First-principles data

DFT-r2SCAN gives V6AlGe (space group Pm-3, #200) a plasma energy of 3.34 eV, an RMS Fermi velocity of 2.34 ×10⁵ m/s, a ρ_0 × λ of 11.1 ×10⁻¹⁶ Ω m² and a current spin polarization of -39 %. DFT-r2SCAN gives Y8PtSe3S4 (space group R-3m, #166) a plasma energy of 2.58 eV, an RMS Fermi velocity of 3.98 ×10⁵ m/s, a ρ_0 × λ of 33.8 ×10⁻¹⁶ Ω m², a minimum plasma frequency of 2.27 eV, a ħω_p (max) of 2.73 eV and an electrical resistivity times electron mean free path (ρ·λ) for transport along the best axis of 30.1 ×10⁻¹⁶ Ω m². DFT-r2SCAN predicts that YIrSbO (space group P4/nmm, #129) has a plasma energy of 3.27 eV, an RMS Fermi velocity of 4.92 ×10⁵ m/s, a ρ_0 × λ of 23.7 ×10⁻¹⁶ Ω m², a minimum plasma frequency of 0.98 eV, a ħω_p (max) of 3.94 eV and an electrical resistivity times electron mean free path (ρ·λ) for transport along the best axis of 16.4 ×10⁻¹⁶ Ω m². DFT-r2SCAN gives Sr3Ag2Au (space group Cmmm) a plasma energy of 5.28 eV, an RMS Fermi velocity of 6.37 ×10⁵ m/s, a ρ_0 × λ of 12.0 ×10⁻¹⁶ Ω m², a minimum plasma frequency of 5.12 eV, a ħω_p (max) of 5.53 eV and an electrical resistivity times electron mean free path (ρ·λ) for transport along the best axis of 11.3 ×10⁻¹⁶ Ω m². DFT-r2SCAN gives ScPd9Ga2 (space group P4/mmm, #123) a plasma energy of 3.78 eV, an RMS Fermi velocity of 3.35 ×10⁵ m/s, a ρ_0 × λ of 13.3 ×10⁻¹⁶ Ω m², a minimum plasma frequency of 3.13 eV, a ħω_p (max) of 4.07 eV and an electrical resistivity times electron mean free path (ρ·λ) for transport along the best axis of 12.0 ×10⁻¹⁶ Ω m². r2SCAN+rVV10 predicts that AgTa4Se6S2 (space group C2/m) has a plasma energy of 2.03 eV, an RMS Fermi velocity of 3.11 ×10⁵ m/s, a ρ_0 × λ of 38.4 ×10⁻¹⁶ Ω m², a minimum plasma frequency of 0.57 eV, a ħω_p (max) of 3.12 eV and an electrical resistivity times electron mean free path (ρ·λ) for transport along the best axis of 16.8 ×10⁻¹⁶ Ω m². DFT-r2SCAN gives Y2Ni3CuGa4 (space group P-4m2, #115) a plasma energy of 5.02 eV, an RMS Fermi velocity of 5.03 ×10⁵ m/s, a ρ_0 × λ of 10.2 ×10⁻¹⁶ Ω m², a minimum plasma frequency of 3.97 eV, a ħω_p (max) of 5.47 eV and an electrical resistivity times electron mean free path (ρ·λ) for transport along the best axis of 8.51 ×10⁻¹⁶ Ω m². r2SCAN+rVV10 predicts that Sb11S18 (space group P1, #1) has a plasma energy of 0.96 eV, an RMS Fermi velocity of 2.18 ×10⁵ m/s, a ρ_0 × λ of 125 ×10⁻¹⁶ Ω m², a minimum plasma frequency of 0.27 eV, a ħω_p (max) of 1.34 eV and an electrical resistivity times electron mean free path (ρ·λ) for transport along the best axis of 66.8 ×10⁻¹⁶ Ω m². DFT-r2SCAN predicts that Sr2NiP2 (space group C2/m, #12) has a plasma energy of 2.27 eV, an RMS Fermi velocity of 3.30 ×10⁵ m/s, a ρ_0 × λ of 35.3 ×10⁻¹⁶ Ω m², a minimum plasma frequency of 0.74 eV, a ħω_p (max) of 3.59 eV and an electrical resistivity times electron mean free path (ρ·λ) for transport along the best axis of 16.1 ×10⁻¹⁶ Ω m². DFT-r2SCAN gives CaAg4 (space group I4/m) a plasma energy of 6.22 eV, an RMS Fermi velocity of 9.27 ×10⁵ m/s, a ρ_0 × λ of 12.2 ×10⁻¹⁶ Ω m², a minimum plasma frequency of 6.13 eV, a ħω_p (max) of 6.26 eV and an electrical resistivity times electron mean free path (ρ·λ) for transport along the best axis of 12.0 ×10⁻¹⁶ Ω m². DFT-r2SCAN gives Cu4Au3Al (space group P4/mmm, #123) a plasma energy of 6.69 eV, an RMS Fermi velocity of 9.36 ×10⁵ m/s, a ρ_0 × λ of 10.7 ×10⁻¹⁶ Ω m², a minimum plasma frequency of 5.88 eV, a ħω_p (max) of 7.06 eV and an electrical resistivity times electron mean free path (ρ·λ) for transport along the best axis of 9.71 ×10⁻¹⁶ Ω m². DFT-r2SCAN gives Ti2GaC (space group R-3m, #166) a plasma energy of 4.01 eV, an RMS Fermi velocity of 5.19 ×10⁵ m/s, a ρ_0 × λ of 16.0 ×10⁻¹⁶ Ω m², a minimum plasma frequency of 2.51 eV, a ħω_p (max) of 4.58 eV and an electrical resistivity times electron mean free path (ρ·λ) for transport along the best axis of 12.2 ×10⁻¹⁶ Ω m². DFT-r2SCAN gives LaZrTaIr2 (space group I-4m2, #119) a plasma energy of 4.05 eV, an RMS Fermi velocity of 5.05 ×10⁵ m/s, a ρ_0 × λ of 15.5 ×10⁻¹⁶ Ω m², a minimum plasma frequency of 2.86 eV, a ħω_p (max) of 4.53 eV and an electrical resistivity times electron mean free path (ρ·λ) for transport along the best axis of 12.6 ×10⁻¹⁶ Ω m². DFT-r2SCAN gives La4Ru2Sn (space group Cc, #9) a plasma energy of 0.84 eV, an RMS Fermi velocity of 1.67 ×10⁵ m/s, a ρ_0 × λ of 126 ×10⁻¹⁶ Ω m², a minimum plasma frequency of 0.75 eV, a ħω_p (max) of 0.99 eV and an electrical resistivity times electron mean free path (ρ·λ) for transport along the best axis of 97.2 ×10⁻¹⁶ Ω m². DFT-r2SCAN gives CuPtS2 (space group Pmna, #53) a plasma energy of 2.79 eV, an RMS Fermi velocity of 4.28 ×10⁵ m/s, a ρ_0 × λ of 28.2 ×10⁻¹⁶ Ω m², a minimum plasma frequency of 2.42 eV, a ħω_p (max) of 3.15 eV and an electrical resistivity times electron mean free path (ρ·λ) for transport along the best axis of 22.9 ×10⁻¹⁶ Ω m². DFT-r2SCAN gives Rh7Pt4Ga (space group P-1, #2) a plasma energy of 4.29 eV, an RMS Fermi velocity of 2.86 ×10⁵ m/s, a ρ_0 × λ of 8.45 ×10⁻¹⁶ Ω m², a minimum plasma frequency of 3.79 eV, a ħω_p (max) of 4.99 eV and an electrical resistivity times electron mean free path (ρ·λ) for transport along the best axis of 6.74 ×10⁻¹⁶ Ω m². DFT-r2SCAN gives LaZn2 (space group P6/mmm, #191) a plasma energy of 4.29 eV, an RMS Fermi velocity of 4.18 ×10⁵ m/s, a ρ_0 × λ of 12.3 ×10⁻¹⁶ Ω m², a minimum plasma frequency of 4.04 eV, a ħω_p (max) of 4.75 eV and an electrical resistivity times electron mean free path (ρ·λ) for transport along the best axis of 9.81 ×10⁻¹⁶ Ω m². DFT-r2SCAN gives Fe4Rh4Pt5 (space group I4/m) a plasma energy of 3.86 eV, an RMS Fermi velocity of 3.31 ×10⁵ m/s, a ρ_0 × λ of 12.9 ×10⁻¹⁶ Ω m², a minimum plasma frequency of 3.75 eV, a ħω_p (max) of 4.08 eV and an electrical resistivity times electron mean free path (ρ·λ) for transport along the best axis of 10.5 ×10⁻¹⁶ Ω m². DFT-r2SCAN gives Ca6Pt5 (space group Immm, #71) a plasma energy of 3.30 eV, an RMS Fermi velocity of 5.96 ×10⁵ m/s, a ρ_0 × λ of 28.7 ×10⁻¹⁶ Ω m², a minimum plasma frequency of 3.21 eV, a ħω_p (max) of 3.41 eV and an electrical resistivity times electron mean free path (ρ·λ) for transport along the best axis of 26.1 ×10⁻¹⁶ Ω m². DFT-r2SCAN gives Pd3Cu2Sn (space group Cmmm, #65) a plasma energy of 5.14 eV, an RMS Fermi velocity of 6.84 ×10⁵ m/s, a ρ_0 × λ of 13.5 ×10⁻¹⁶ Ω m², a minimum plasma frequency of 4.63 eV, a ħω_p (max) of 5.69 eV and an electrical resistivity times electron mean free path (ρ·λ) for transport along the best axis of 10.7 ×10⁻¹⁶ Ω m². DFT-r2SCAN gives CaAgSn2 (space group Cmcm, #63) a plasma energy of 4.79 eV, an RMS Fermi velocity of 9.13 ×10⁵ m/s, a ρ_0 × λ of 20.4 ×10⁻¹⁶ Ω m², a minimum plasma frequency of 2.36 eV, a ħω_p (max) of 5.92 eV and an electrical resistivity times electron mean free path (ρ·λ) for transport along the best axis of 13.6 ×10⁻¹⁶ Ω m². DFT-r2SCAN predicts that Sc3TiAs4 (space group Cmmm, #65) has a plasma energy of 3.62 eV, an RMS Fermi velocity of 5.59 ×10⁵ m/s, a ρ_0 × λ of 21.4 ×10⁻¹⁶ Ω m², a minimum plasma frequency of 3.43 eV, a ħω_p (max) of 3.73 eV and an electrical resistivity times electron mean free path (ρ·λ) for transport along the best axis of 20.4 ×10⁻¹⁶ Ω m². DFT-r2SCAN gives hexagonal close-packed rhodium a plasma energy of 8.38 eV, an RMS Fermi velocity of 4.89 ×10⁵ m/s, a ρ_0 × λ of 3.73 ×10⁻¹⁶ Ω m², a minimum plasma frequency of 7.97 eV, a ħω_p (max) of 9.15 eV and an electrical resistivity times electron mean free path (ρ·λ) for transport along the best axis of 2.82 ×10⁻¹⁶ Ω m². When Rh (Fm-3m) is measured, the plasma energy is 5.19 eV (from infrared Drude fit, optical) and the product of resistivity and mean free path is 4.5 10⁻¹⁶ Ω m² (film, by Fuchs' model, Fuchs-Sondheimer fit of resistivity against thickness). DFT-r2SCAN predicts that PdAu6Al (space group Amm2, #38) has a plasma energy of 5.98 eV, an RMS Fermi velocity of 9.02 ×10⁵ m/s, a ρ_0 × λ of 13.2 ×10⁻¹⁶ Ω m², a minimum plasma frequency of 5.64 eV, a ħω_p (max) of 6.58 eV and an electrical resistivity times electron mean free path (ρ·λ) for transport along the best axis of 11.4 ×10⁻¹⁶ Ω m². DFT-r2SCAN predicts that LaRuZn2 (space group C2/c, #15) has a plasma energy of 3.41 eV, an RMS Fermi velocity of 3.97 ×10⁵ m/s, a ρ_0 × λ of 18.4 ×10⁻¹⁶ Ω m², a minimum plasma frequency of 2.60 eV, a ħω_p (max) of 4.41 eV and an electrical resistivity times electron mean free path (ρ·λ) for transport along the best axis of 11.9 ×10⁻¹⁶ Ω m². DFT-r2SCAN gives Nb2WCr (space group P4/mmm) a plasma energy of 6.15 eV, an RMS Fermi velocity of 5.14 ×10⁵ m/s, a ρ_0 × λ of 7.54 ×10⁻¹⁶ Ω m², a minimum plasma frequency of 4.75 eV, a ħω_p (max) of 6.74 eV and an electrical resistivity times electron mean free path (ρ·λ) for transport along the best axis of 6.24 ×10⁻¹⁶ Ω m². DFT-r2SCAN gives Ca3PdAg8 (space group R3m, #160) a plasma energy of 4.73 eV, an RMS Fermi velocity of 6.74 ×10⁵ m/s, a ρ_0 × λ of 16.3 ×10⁻¹⁶ Ω m², a minimum plasma frequency of 4.62 eV, a ħω_p (max) of 4.78 eV and an electrical resistivity times electron mean free path (ρ·λ) for transport along the best axis of 15.7 ×10⁻¹⁶ Ω m². DFT-r2SCAN predicts that YbGa2H2 (space group P-3m1) has a plasma energy of 2.11 eV, an RMS Fermi velocity of 4.54 ×10⁵ m/s, a ρ_0 × λ of 54.5 ×10⁻¹⁶ Ω m², a minimum plasma frequency of 1.96 eV, a ħω_p (max) of 2.38 eV and an electrical resistivity times electron mean free path (ρ·λ) for transport along the best axis of 47.2 ×10⁻¹⁶ Ω m². DFT-r2SCAN gives Yb3Pd (space group Pnma, #62) a plasma energy of 1.75 eV, an RMS Fermi velocity of 2.03 ×10⁵ m/s, a ρ_0 × λ of 35.3 ×10⁻¹⁶ Ω m², a minimum plasma frequency of 1.39 eV, a ħω_p (max) of 2.00 eV and an electrical resistivity times electron mean free path (ρ·λ) for transport along the best axis of 29.0 ×10⁻¹⁶ Ω m². DFT-r2SCAN predicts that Y2RuZn (space group P4/mmm, #123) has a plasma energy of 4.98 eV, an RMS Fermi velocity of 5.55 ×10⁵ m/s, a ρ_0 × λ of 11.4 ×10⁻¹⁶ Ω m², a minimum plasma frequency of 4.94 eV, a ħω_p (max) of 5.05 eV and an electrical resistivity times electron mean free path (ρ·λ) for transport along the best axis of 11.2 ×10⁻¹⁶ Ω m². DFT-r2SCAN gives Ti3P-type Ta3Ge a plasma energy of 1.69 eV, an RMS Fermi velocity of 2.09 ×10⁵ m/s, a ρ_0 × λ of 39.4 ×10⁻¹⁶ Ω m², a minimum plasma frequency of 1.62 eV, a ħω_p (max) of 1.83 eV and an electrical resistivity times electron mean free path (ρ·λ) for transport along the best axis of 37.0 ×10⁻¹⁶ Ω m². DFT-r2SCAN gives Sr4NiZn3 (space group Pmm2, #25) a plasma energy of 3.49 eV, an RMS Fermi velocity of 4.62 ×10⁵ m/s, a ρ_0 × λ of 20.5 ×10⁻¹⁶ Ω m², a minimum plasma frequency of 2.31 eV, a ħω_p (max) of 4.48 eV and an electrical resistivity times electron mean free path (ρ·λ) for transport along the best axis of 13.3 ×10⁻¹⁶ Ω m².